crystal, symmetry, case, functional, result, experiment
orthorhombic strontium gallium sulfide, "Cccm, #66", -, r²SCAN, net magnetization 0.00 μB per atom, -
tetragonal zinc indium tin phosphide (ZnIn2SnP4), "I-42m, #121", -, r²SCAN, density 4.62 g/cc; ΔE vs. competing phases 8 meV per atom; cohesive energy (E_coh) 3.20 eV per atom, -
tetragonal Mg-Ni compound Mg3Ni(3 1 0) surface, "P42/mnm, #136", ISPIN = 1, r²SCAN, surface energy σ 1.04 J m-2, -
TiV2O7, Pa-3, -, r2SCAN+U, calculated minimum direct band gap 2.51 eV, -
tetragonal scandium antimonide (Sc2Sb), "P4/nmm, #129", -, r²SCAN, density 5.04 g/cc; ΔE vs. competing phases -31 meV per atom; cohesive energy (E_coh) 4.42 eV per atom; total DOS at the Fermi energy 0.62 per eV per atom, -
tetragonal thallium copper sulfide (TlCu4S3), "P4/mmm, #123", -, r²SCAN, formation energy -0.30 eV per atom, -
orthorhombic Mn-Al compound MnAl3, "Cmcm, #63", -, r²SCAN, calculated band gap 0.00 eV, "MnAl3 (phase not stated): band gap 0 eV (metallic, no gap)"
monoclinic As2Se2S, "C2/m, #12", -, G₀W₀@r2SCAN (with r2SCAN's spin-orbit coupling added), calculated Eg^dir (G0W0+SOC) 1.30 eV; smallest vertical gap minus band gap by single-shot GW including spin-orbit effects 0.14 eV, -
orthorhombic strontium palladium arsenide (Sr3Pd4As4), "Pmmm, #47", -, r²SCAN, calculated band gap 0.00 eV, -
trigonal silver tin telluride (AgSn2Te3), "P-3m1, #164", -, r²SCAN, G 18 GPa; E-modulus 48 GPa, -
double perovskite LiLa2NbO6, -, -, HSE, formation energy -3.16 eV per atom, -
tetragonal Os-Sn compound Os2Sn3, "P-4c2, #116", -, G₀W₀@r2SCAN, smallest direct energy gap from single-shot GW with r²SCAN orbitals and eigenvalues 0.53 eV; minimum direct gap minus fundamental gap from G0W0 on top of r2SCAN 0.02 eV, -
hexagonal lutetium ruthenium germanide (LuRuGe), "P-62m, #189", (0001) facet, r²SCAN, surface energy σ 1.98 J m-2, -
tetragonal iron nickel boride (Fe2NiB), "I-4, #82", -, r²SCAN, site magnetic moment (max.) 2.68 μB; volume magnetization μ0M 1.67 T; abs(P(EF)) 52 %; energetic preference for ferromagnetism over the lowest-lying alternative ordering 78 meV per magnetic atom, -
tetragonal lanthanum platinum silicide (LaPt2Si2), "I4/mmm, #139", -, r²SCAN, formation energy -1.09 eV per atom, -
tetragonal cerium rhodium platinum boride (Ce2Rh4Pt2B), "I4/mmm, #139", -, r²SCAN, incompressibility 194 GPa, -
orthorhombic praseodymium nickel germanide (Pr2Ni3Ge5), "Ibam, #72", -, r²SCAN, incompressibility 113 GPa, -
triclinic iron oxide (Fe7O8), "P-1, #2", -, r2SCAN+U, calculated minimum direct band gap 1.02 eV, -
chalcopyrite silver gallium ditelluride, -, -, GGA-PBEsol, mean atomic volume 29.8 Å^3/atom, volume 29.51 Å³/atom (diffraction)
wolframite-type manganese(II) molybdate(0 1 0) surface, -, -, r2SCAN+U, ionization energy 6.06 eV, -
NbCrSi, P-62m, -, PBEsol+DMFT at 600 K with a fixed double counting, "magnetic-ion character at the poorer band edge in DMFT, set to 0 if gapless or if a wide band determines the gap 0.00 %; mean long-time local moment on chromium in dynamical mean-field theory 1.12 μB", -
tetragonal manganese gallium silicide (Mn5Ga2Si), "I4/mmm, #139", -, r2SCAN with spin-orbit coupling in second variation, orbital contribution μL to the moment of the most magnetic atom in r²SCAN 0.007 μB, -
Mg3Rh3Bi, R-3m, (32-51) surface, r²SCAN, surface energy σ 1.27 J m-2, -
tetragonal sodium metatantalate, "P4/mbm, #127", -, HSE, calculated band gap 3.79 eV, "NaTaO3 (orthorhombic, Pnma): band gap 4.1 eV (direct)"
tetragonal Cu2MnGeTe4, "I-42m, #121", -, r²SCAN, formation energy -0.23 eV per atom, -
monoclinic LaSb5O9, "Cm, #8", -, r2SCAN+rVV10, formation energy -1.76 eV per atom, -
orthorhombic magnesium platinum oxide (MgPt3O6), "Cmmm, #65", -, AFQMC on cohesion (against r2SCAN), change in cohesive energy on going from DFT to auxiliary-field QMC -0.03 eV per atom, -
cubic perovskite SrNbO3, Pm-3m, (210) surface, r²SCAN, surface energy σ 1.41 J m-2, -
trigonal magnesium zinc phosphide (Mg2ZnP2), "P3m1, #156", -, LAK, calculated minimum direct band gap 2.30 eV, -
hexagonal rhodium monoboride, "P-6m2, #187", -, r²SCAN, density 9.10 g/cc; ΔE vs. competing phases 153 meV per atom; cohesive energy (E_coh) 6.10 eV per atom; total DOS at the Fermi energy 0.35 per eV per atom, -
V12FeSi3, Pmmm, -, r²SCAN, density 6.15 g/cc; ΔE vs. competing phases 3 meV per atom; cohesive energy (E_coh) 5.07 eV per atom; total DOS at the Fermi energy 0.91 per eV per atom, -
orthorhombic sodium indium chloride (Na2InCl5), "Cmcm, #63", -, r2SCAN+rVV10, incompressibility 20 GPa, -